## MnO6RaTe [P312, trigonal], at p = 4 GPa
DFT-PBEsol results
atomic volume: 14.5 Å3/atom

## HgS [I-4m2]
DFT-HSE06 results
effective mass of electrons: 0.04 m_e
experimental value: HgS (sphalerite, F-43m): electron mass = 0.045 m_e

## Al4As3N [Pm-3m, cubic]
DFT-PBEsol results
atomic volume: 16.0 Å3/atom

## AlGaIn5N7 [R3m, rhombohedral], ε_[0001] = -1%, uniaxial
DFT-PBEsol results
remark: doubtful
hole conductivity effective mass (directional harmonic mean): 0.658 m_e

## zincblende indium nitride, shear strain of +6.75% between the [110] and [001] directions
PBEsol+D3(BJ) results
calculated energy gap: 0.00 eV
experimental value: unstrained InN (zincblende, F-43m): band gap = 0.61 eV (direct)

## La2O2Si [I4/mmm, tetragonal]
DFT-HSE06 results
formation energy from the elements: -2.36 eV/atom

## ZnV2O2F8 [C2/m], at 1 GPa
DFT-HSE06 results
calculated energy gap: 5.13 eV

## C4MoTa3 [I4/mmm, tetragonal]
DFT-r2SCAN results
C33: 730.7 GPa
C44: 171.9 GPa
Poisson's ratio (Voigt–Reuss–Hill average): 0.238
longitudinal wave velocity of the polycrystalline aggregate: 6.935 km/s
polycrystalline transverse sound velocity: 4.066 km/s
θD from the mean sound velocity: 604.6 K

## CsI2O6Rb [Pm, monoclinic]
DFT-PBEsol results
calculated direct band gap: 2.475 eV

## Co3Pd4Sn2 [C2/m, monoclinic]
PET-OMat-S (machine-learned potential) results
atomic volume: 15.0 Å3/atom

## Ga7Ni2Sc [I4/mmm, tetragonal]
DFT-r2SCAN results
atomic volume: 15.6 Å3/atom

## Ba2CaO6U [Fm-3m, cubic]
MACE-MPA-0 (machine-learned potential) results
atomic volume: 16.9 Å3/atom

## As3GaSb4Se4Te8 [Pm, monoclinic]
HSE06+D3(BJ) results
remark: doubtful: so small a gap may close between the k-points
calculated energy gap: 0.03 eV

## uranium borocarbide [Cmcm, orthorhombic], (001) in-plane biaxial strain of +2.4%
PBEsol+SOC results
atomic volume: 11.9 Å3/atom

## InMn4Ti [F-43m, cubic]
r²SCAN+rVV10 results
remark: doubtful
atomic volume: 16.5 Å3/atom

## MgO8S2Sr [R-3, rhombohedral]
DFT-r2SCAN results
Voigt–Reuss–Hill shear modulus: 42.82 GPa
E_Hill: 105.4 GPa
C11: 137.4 GPa
C12: 39.29 GPa
C13: 40.41 GPa

## BrI2Na3 [P1, triclinic], P1 atomic arrangement with 50% mixed pairs
DFT-PBEsol results
energy relative to the ordered Imm2 structure: 1.633 meV atom⁻¹

## As3Be4Cs [P4/mmm, tetragonal]
DFT-r2SCAN results
crystal density: 4.324 g/cm³
mean distance to the closest neighbouring atom: 2.456 Å
a-axis length: 3.810 Å
c-axis length: 10.41 Å
average distance from the As site to its first coordination shell: 2.331 Å

## Co [Fm-3m], -3% uniaxial strain along [001]
HISS results
mean density of states in a window of roughly ±0.2 eV centred on EF: 0.425 states/eV per atom
spin polarization near the Fermi level: -58.12 %
highest spin magnetic moment among all atomic sites: 1.941 Bohr magnetons
experimental value: Co (cubic close-packed (fcc), nanocrystalline, Fm-3m): ordered moment = 1.8 μB (film, 21.6 nm, for Co, 300 K, SQUID magnetometry)

## 1T-palladium ditelluride, under biaxial strain of +3% in the (10-10) plane, other dimensions fixed
DFT-r2SCAN results
mean density of states in a window of roughly ±0.2 eV centred on EF: 0.457 states/eV per atom
average electron speed at the Fermi level: 5.822 10⁵ m/s
strain energy Es: 13.85 meV atom⁻¹
average of the two in-plane principal stresses (tension taken as positive): 2.756 GPa

## CoFePd6 [P4/mmm, tetragonal], at p = 5 GPa
EAM (force field) results
atomic volume: 13.7 Å3/atom

## Cl4I2K2Te [I4/mmm, tetragonal]
DFT (LDA) results
hole conductivity effective mass (directional harmonic mean): 0.735 m_e

## CrN5Ta3V [R3m, rhombohedral]
DFT-PBEsol results
atomic volume: 9.7 Å3/atom

## CoNi2Ru [Imm2, orthorhombic]
OFR2 results
remark: doubtful: it includes the strain energy of another functional's geometry
formation energy from the elements: 0.13 eV/atom

## Co8Cu4SiSn3 [R-3m, rhombohedral], at p = 4 GPa
DFT-PBEsol results
magnetic moment per atom: 0.02 μB per atom

## CoLaPb2 [Cmcm, orthorhombic]
MS-PBEl results
mean density of states in a window of roughly ±0.2 eV centred on EF: 0.626 states/eV per atom

## Ti2Co2Al [Immm]
DFT-PBEsol results
atomic volume: 13.4 Å3/atom

## titanium(III) oxychloride [Pmmn, orthorhombic]
rev-vdW-DF2 results
atomic volume: 16.1 Å3/atom
experimental value: volume = 17.06 Å³/atom (diffraction)

## Pt6CuSb [P4/mmm], P4/mmm order with 33% unlike pairs
HSEsol results
calculated energy gap: 0.00 eV

## spinel Cr2CuTe4, UUDD spin arrangement
LDA (VWN) results
calculated energy gap: 0.00 eV

## NaMnAs [P4/nmm]
rev-vdW-DF2 results
remark: not the ground state
magnetic moment per atom: 0.54 μB per atom

## Ca3Cd2Ge4 [C2/m, monoclinic]
SevenNet-0 (machine-learned potential) results
Voigt–Reuss–Hill shear modulus: 10.85 GPa
E_Hill: 30.01 GPa
Poisson's ratio (Voigt–Reuss–Hill average): 0.384
longitudinal wave velocity of the polycrystalline aggregate: 3.427 km/s
polycrystalline transverse sound velocity: 1.489 km/s
θD from the mean sound velocity: 173.7 K